DFT results

| Formula | Space group | Case | Functional | Remark | Result | experiment |
|---|---|---|---|---|---|---|
| TaW | P4/nmm, no. 129 | 4 + 4 superlattice | DFT (PBEsol) | - | ab-plane electron-phonon resistivity at 300 K 8.486 micro-ohm cm; ρph(300 K) along c 16.41 micro-ohm cm; electron-phonon coupling parameter 0.415; electronic mean free path ℓ at 300 K 9.010 nm | - |
| LiNbO2 | P6_3/mmc, no. 194 | -0.75% biaxial strain in the (0001) plane | DFT (PBEsol) | - | unit-cell edge length a 2.870 angstrom; lattice parameter c 10.42 angstrom; ρ_calc 5.894 g/cc; average nearest-neighbor distance 2.101 angstrom; distance from niobium to the closest atom in its first coordination shell 2.120 angstrom; longest center-to-vertex distance in the Nb coordination polyhedron 2.120 angstrom | unstrained LiNbO2 (P63/mmc): a = 2.9, c = 10.46 Å (experimental value quoted from earlier work) |
| Zn2STe | P-4m2 | +1.5% biaxial strain in the (001) plane | PBEsol+D3(BJ)+U | - | volume 22.4 Å³/atom | - |
| L10 TiAl | - | at 4 GPa | PET-OMAD-S (machine-learned potential) | without LO-TO splitting | highest optical phonon frequency at Γ 327 1/cm | - |
| Ga4NAs3 | P-43m, no. 215 | - | PET-OMAD-S (machine-learned potential) | - | volume 19.4 Å³/atom | - |
| Cd3STe2 | I-4m2, no. 119 | - | HSE06@PBE | - | theoretical energy band gap 1.31 eV | - |
| TaTiC2 | P4/mmm, no. 123 | - | WC | doubtful | electronic DOS in a window of about ±0.4 eV centered on the Fermi energy 0.290 states/eV per atom | - |
| HfNbN | P4/nmm, no. 129 | - | DFT (LDA) | - | volume 13.5 Å³/atom | - |
| Y4BiAs3 | Pm-3m, no. 221 | - | DFT (LDA) | doubtful: it includes the strain energy of another functional's geometry | alloy formation enthalpy from the Fm-3m parent compounds YAs and YBi 72.74 meV atom⁻¹ | - |
| CdZn2SSe2 | I-4m2 | - | optB88-vdW | - | theoretical energy band gap 1.09 eV | - |
| Li2ZrN2 | P-3m1 | +1.6% biaxial strain in the (0001) plane | DFT (r2SCAN) | - | CBM effective mass 0.85 m_0 | - |
| AuPd2Sn | P-6m2, no. 187 | - | MACE-MPA-0 (machine-learned potential) | - | K0 83 GPa | - |